Computed values

Compound  Symmetry  System  Theory  Remark  Cell volume per atom [Å^3/atom]  experimental value
CdGa7  Fm-3m, cubic  -  HSE  -  19  -
C16H16N2S4  P-1  -  rVV10  -  11  -
Fe2Pt  P-3m1  at 10 GPa  HSE  -  13  -
YBa2Ag3O6  P4/mmm, tetragonal  at 16 GPa  r²SCAN  -  15  -
Mn3NP  Cmcm, orthorhombic  FM spin arrangement  HSE  doubtful  14  -
ordered Cd0.4Hg0.6Se  I-4m2, tetragonal  -  Stillinger-Weber (force field)  -  28  -
CrHfCN  Imma, orthorhombic  -  GGA-PBEsol  doubtful: it relaxed to a cell whose proportions differ from the given one's by over 8%  10  -
BaAg2Si  R3m, rhombohedral  -  GGA-PBEsol  -  25  -
YFe  P6_3/mmc, hexagonal  -  vdW-DF3-opt1  -  19  -
F  I4/m, tetragonal  at 4 GPa  rev-vdW-DF2  -  12  -
Bi2Te3  C2/m, monoclinic  -  GFN1-xTB (tight binding)  -  28  Bi2Te3 (R-3m): volume 33.87 Å³/atom (diffraction)
FeCoMn  Pnma, orthorhombic  -  HSE  -  10  -
ordered Zr0.8Ti0.2N  R-3m, rhombohedral  -  PET-OMat-S (machine-learned potential)  -  12  -
Cs2Rb2HgSb2  R-3m, rhombohedral  -  GGA-PBEsol  -  51  -
SrNiGa6  P4/mmm, tetragonal  -  optB88-vdW  -  19  -
Na2PbGe2Te4  C2/m, monoclinic  -  GGA-PBEsol  -  29  -
TiCu2  Cmcm, orthorhombic  uniaxially strained by -0.75% along [001]  r²SCAN  -  13  -
C10H10Cl4N2Pt  C2/m, monoclinic  -  rVV10  -  12  volume 11.74 Å³/atom (173 K, diffraction)
Fe5GaAl2  I4/mmm, tetragonal  -  r²SCAN  doubtful: it relaxed to a cell whose proportions differ from the given one's by over 8%  12  -
MgGa  C2/m, monoclinic  -  GGA-PBEsol  -  19  MgGa (I41/a): volume 19.16 Å³/atom (diffraction)
AgInSe2  P42/m  +1% uniaxial strain along [100]  HSE  -  39  unstrained AgInSe2 (I-42d): volume 27.00 Å³/atom (diffraction)
CuAgAl2Te4  P1, triclinic  (001) biaxial strain, ε = +3%  GGA-PBEsol  -  30  -
Mg2AuAlTe4  I-42m, tetragonal  -  vdW-DF-cx  -  32  -
InGa3AlSb5  Cm  -1.5% uniaxial strain along [1-100]  LDA  -  29  -
NiRuF6  P312, trigonal  -  MACE-MPA-0 (machine-learned potential)  -  12  -
C4H8N2O4  C2/m, monoclinic  at 8 GPa  HSE06+D3  -  7  C4H8N2O4 (C2/m) at ambient pressure: volume 9.35 Å³/atom (diffraction)
Cu2CdGeSe2Te2  Fmm2  -1.6% uniaxial strain along [100]  r²SCAN  -  26  -
AuLi2  I4_1/amd, tetragonal  -  MS-PBEl  -  15  -
LaSO  Cmce  -2.4% biaxial strain in the (010) plane  SCAN  -  19  unstrained LaSO (Cmce): volume 19.43 Å³/atom (diffraction)
IrNiGe2Si2  R-3m  -  r²SCAN  -  15  -
Lu2SnO  P4/nmm, tetragonal  -  r²SCAN  -  21  -
InB3NP3  Pm, monoclinic  at 3 GPa  SOGGA  -  12  -